DFT results

Calculations on GeSi (R3m) (-1% biaxial strain in the (11-20) plane) with MACE-MPA-0 (machine-learned potential) yield a volume of 21.5 Å³ per atom.
With r2SCAN meta-GGA, we obtain for Pb2Cd2SeTe3 (Pmmm) a volume of 30.2 Å³ per atom.
Calculations on Ga2AlSb3 (Imm2) (+3% uniaxial strain along [100]) with vdW-DF-cx yield a volume of 30.1 Å³ per atom.
Calculations on Al2Cu (P-3m1) (+4.5% biaxial strain in the (11-20) plane) with GGA-PBE yield a volume of 15.6 Å³ per atom. Experiment gives unstrained Al2Cu (I4/mcm) a volume of 14.96 Å³/atom (diffraction).
Calculations on Al3As2Ga3Sb4 (Pmm2) with GGA-PBEsol yield a volume of 26.8 Å³ per atom.
With GGA-PBEsol, we obtain for sodium hexafluorophosphate (NaPF6) (R-3) (remark: doubtful) a volume of 13.2 Å³ per atom. In the lab, NaPF6 (Fm-3m) shows a volume of 13.79 Å³/atom (diffraction).
Calculations on BGaN2 (R3m) (at 5 GPa) with PET-OMat-S (machine-learned potential) yield a volume of 8.6 Å³ per atom.
Calculations on Ga4InN2Sb3 (R3m) with GGA-PBEsol yield a volume of 22.1 Å³ per atom.
With PET-OMAD-S (machine-learned potential), we obtain for ScAlAs2 (P3m1) (at 4 GPa) a volume of 23.8 Å³ per atom.
With r2SCAN meta-GGA, we obtain for Ag2AlCu (Pmm2) a volume of 15.2 Å³ per atom.
With PBE+D3(BJ), we obtain for MnReS4 (P-1) (-1.5% uniaxial strain along [001]) a volume of 16.7 Å³ per atom.
Calculations on CaCu5 (P6/mmm) with GGA-PBEsol yield a volume of 14.4 Å³ per atom.
With rev-vdW-DF2, we obtain for Ni2SSe (P4mm) a volume of 17.0 Å³ per atom.
With PET-OMat-S (machine-learned potential), we obtain for trisilver phosphate (Ag3PO4) (C2/c) a volume of 14.5 Å³ per atom. Experiment gives Ag3PO4 (P-43n) a volume of 13.68 Å³/atom (diffraction).
Calculations on Ti5AlI2 (I4/mmm) (-2% uniaxial strain along [001]) with PBE+D3(BJ) yield a volume of 20.8 Å³ per atom.
With PBE+U+D3, we obtain for Cu3NaOS (R3m) a volume of 18.2 Å³ per atom.
Calculations on Cd3Se4Zn (P-43m) with WC yield a volume of 26.9 Å³ per atom.
With r2SCAN+SOC, we obtain for AlSb (F-43m) (+2% biaxial strain in the (111) plane) a volume of 30.4 Å³ per atom. When unstrained AlSb (F-43m) is measured, the volume is 28.86 Å³/atom (diffraction).
Calculations on zinc-blende mercury(II) selenide (+1.2% biaxial strain in the (111) plane) with PET-MAD-S 1.6 (machine-learned potential) yield a volume of 30.2 Å³ per atom. When unstrained HgSe (F-43m) is measured, the volume is 28.15 Å³/atom (diffraction).
With GGA-PBE, we obtain for platinum monosilicide (PtSi) (P213) a volume of 15.2 Å³ per atom. As measured, PtSi (Pnma) has a volume of 14.79 Å³/atom (diffraction).
Calculations on Ni12P7Tm2 (P-6) with GGA-PBE yield a volume of 12.2 Å³ per atom.
Calculations on tantalum dioxide fluoride (TaO2F) (P4/mmm) with GGA-PBEsol yield a volume of 15.1 Å³ per atom.
Calculations on BrLuPSn (R3m) (+1.5% uniaxial strain along [0001]) with rVV10 yield a volume of 28.4 Å³ per atom.
With GGA-PBE, we obtain for B3Fe2W (Amm2) a volume of 9.0 Å³ per atom.